DFT results

compound, symmetry, system, method, remark, average volume per atom [Å^3/atom], lab value
tetragonal Pt₅InAs, P4/mmm, -, AM05, -, 16, -
orthorhombic Pd₅IrGeSi₂, Amm2, -, PET-OMAD-S (machine-learned potential), -, 14, -
Ga2Al3N4As, Imm2, -, MACE-MPA-0 (machine-learned potential), -, 13, -
orthorhombic copper indium diselenide (CuInSe₂), Amm2, -, DFT-PBE, -, 25, "CuInSe2 (I-42d): volume 24.30 Å³/atom (293 K, diffraction)"
matlockite-type BaFCl, -, -, DFT-r2SCAN, -, 23, volume 23.56 Å³/atom (diffraction)
tetragonal PbCdSe₂, P4/mmm, -, rVV10, -, 28, -
GeSi2N4, Pm, -2.4% biaxial strain in the (100) plane, PET-OMat-S+D3(BJ) (machine-learned potential), -, 11, -
cubic scandium mononitride (ScN), Fm3̄m, at a pressure of 9 GPa, revPBE, -, 11, ScN (Fm-3m) at ambient pressure: volume 10.94 Å³/atom (diffraction)
rhombohedral ordered ZnSe₀.₅Te₀.₅, R3m, -, DFT-PBEsol, -, 25, -
trigonal ordered Ge₀.₅Si₀.₅C, P3m1, -, PET-MAD-S 1.6 (machine-learned potential), -, 11, -
orthorhombic ordered In₀.₈Ga₀.₂Sb, Imm2, -, DFT-PBEsol, -, 33, -
monoclinic HfSnSe₄, C2/m, +2.4% (100) biaxial strain, PET-OMat-S+D3(BJ) (machine-learned potential), -, 26, -
rhombohedral Zn₂TiSnO₆, R3, +1.5% axial strain in the [0001] direction, PET-OMat-S+D3(BJ) (machine-learned potential), -, 11, -
orthorhombic PdAuSn₈, C222, -, PET-OMAD-S (machine-learned potential), -, 24, -
hexagonal ordered NiAs₀.₅Sb₀.₅, P6̄m2, at a pressure of 2 GPa, PBEsol+SOC, -, 15, -
trigonal InGa₃Se₃S, P3m1, -, PET-OMat-S+D3(BJ) (machine-learned potential), -, 25, -
tetragonal ordered AlP₀.₅As₀.₅, P4̄m2, -, DFT-PBE, -, 22, -
tetragonal ordered Zr₀.₅Hf₀.₅N, P4/mmm, -, DFT (LDA), -, 11, -
orthorhombic ordered Mg₀.₇₅Zn₀.₂₅O, Cmmm, -, DFT-PBE, -, 10, -
tetragonal VTiTaC₃, I4mm, -0.8% (001) biaxial strain, DFT-PBE, -, 10, -
B2 MgAg, Pm3̄m, -1.5% axial strain in the [110] direction, PBE+SOC, -, 19, unstrained MgAg (Pm-3m): volume 18.16 Å³/atom (diffraction)
rhombohedral tin triphosphide (SnP₃), R3̄m, at a pressure of 8 GPa, PET-MAD-S 1.6 (machine-learned potential), -, 18, SnP3 (R-3m) at ambient pressure: volume 20.65 Å³/atom (diffraction)
CaIrO3, Cmcm, at 8 GPa, optB88-vdW, doubtful, 11, "CaIrO3 (Cmcm) at ambient pressure: volume 11.31 Å³/atom (205 K, diffraction)"
willemite-II silicon nitride, -, -, PET-OMat-S (machine-learned potential), -, 10, "Si3N4 (P63/m): volume 10.40 Å³/atom (295 K, diffraction)"
trigonal AgCu₂Sb, P3m1, -0.75% axial strain in the [112̄0] direction, DFT-PBE, -, 18, -
Cd2AsI, P-6m2, at 2 GPa, DFT-r2SCAN, -, 26, -
cubic Cd₂LiGe, F4̄3m, -, DFT-PBEsol, -, 19, -
triclinic ScAlB₂N₄, P1, "ordering with P1 symmetry, 56% of pairs unlike", DFT-PBEsol, "doubtful: the cells may differ in a second way, such as a distortion that only some of them made, so their differences needn't come from the stated change", 11, -
orthorhombic SrCaTiMnO₆, Pmmm, -, DFT-PBEsol, -, 11, -
Er8FeGe2Sb4, I-42m, -, DFT-PBE, -, 24, -
orthorhombic TiVGe₂, Pmmm, at a pressure of 4.5 GPa, DFT-PBEsol, -, 14, -
monoclinic Cu₂InAlO₄, C2/m, -1% (001) biaxial strain, DFT-r2SCAN, -, 12, -